Within DFT-PBEsol, tetragonal Ag₄Zr(1 1 0) surface (I4/m, No. 87) (18.5 Å film) is found to have a vacuum work function of 4.56 eV.

Within rVV10, monoclinic Zn₂IrTi (P2₁/m, No. 11) (remark: doubtful: it includes the strain energy of another functional's geometry) is found to have a ΔEf of -0.41 eV per atom.

Within DFT (LDA), orthorhombic Fe₂Ti₂Zr₂As₃ (Amm2, No. 38) is found to have a near-Fermi-level density of states (DOS, window half-width ≈ 0.4 eV) of 0.905 states/eV per atom.

Within DFT (r2SCAN), Y5PdIn4 (P4/mmm) is found to have a cell volume per atom of 25.5 Å³ per atom.

Within AM05, S substituting for Br in LiBrF4 (I-4) (25% S) is found to have a total magnetization of the cell of 1 μ_B and a maximum local spin moment of 0.419 μ_B.

Within DFT (r2SCAN), Heusler Co₂TiSi(1 1 0) surface (4.0 Å film) is found to have a vacuum work function of 4.18 eV.

Within MACE-MPA-0 (machine-learned potential), Ca4Pb6As6O24BrCl (P-3) is found to have a VRH shear modulus G of 26.64 GPa, a modulus of elasticity (Hill average) of 69.32 GPa, a maximum zone-centre vibrational frequency of the computational cell of 851.9 cm^-1, a ΔE_mix vs. P63/m Ca₂Pb₃As₃O₁₂Cl and P63/m Ca₂Pb₃As₃O₁₂Br of -0.044 meV/atom, a νH of 0.301 and a speed of sound (longitudinal, polycrystalline) of 4.030 km/s.

Within DFT-PBEsol, the (010) surface of CaLa2HfO6 (P21/c) (6.0 Å film) is found to have a surface energy σ of 1.04 J m-2.

orthorhombic Ga₂PtMgSr (Imm2, No. 44) was studied in hybrid DFT (HSE06), where its calculated energy gap equals 0.00 eV.

Within TM, monoclinic ZrHf₂Sc₃N₆ (C2/m, No. 12) is found to have a near-Fermi-level density of states (DOS, window half-width ≈ 0.4 eV) of 0.243 states/eV per atom.

When bulk CoGe (P213) is measured, the band gap is 0 eV (metallic, no gap). orthorhombic cobalt monogermanide(1 0 0) surface (Pnma, No. 62) (8.0 Å film) was studied in DFT (r2SCAN), where its calculated energy gap equals 0.00 eV.

Within DFT-PBEsol, trigonal TlYGeBr₆(112̄0) surface (P312, No. 149) (14.4 Å film) is found to have a surface energy σ of 0.19 J m-2.

Within MVS, Ba2SrMgO (P4/mmm) is found to have a near-Fermi-level density of states (DOS, window half-width ≈ 0.4 eV) of 0.740 states/eV per atom.

Within hybrid DFT (HSE06), Zn substituting for In (site 2 of 4) in Ni6CuIn5 (P-6m2) (1 in 15) is found to have a near-Fermi-level density of states (DOS, window half-width ≈ 0.4 eV) of 0.315 states/eV per atom.

Within DFT (LDA), Mn substituting for In in InSnBr3 (R3c) (1 in 6) (remark: doubtful: it includes the strain energy of another functional's geometry) is found to have a ΔE_sub of 1.93 eV.

monoclinic CdMgSe₂(0 1 0) surface (Cm, No. 8) (6.4 Å film) was studied in PET-OMat-S+D3(BJ) (machine-learned potential), where its surface energy σ equals 0.57 J m-2.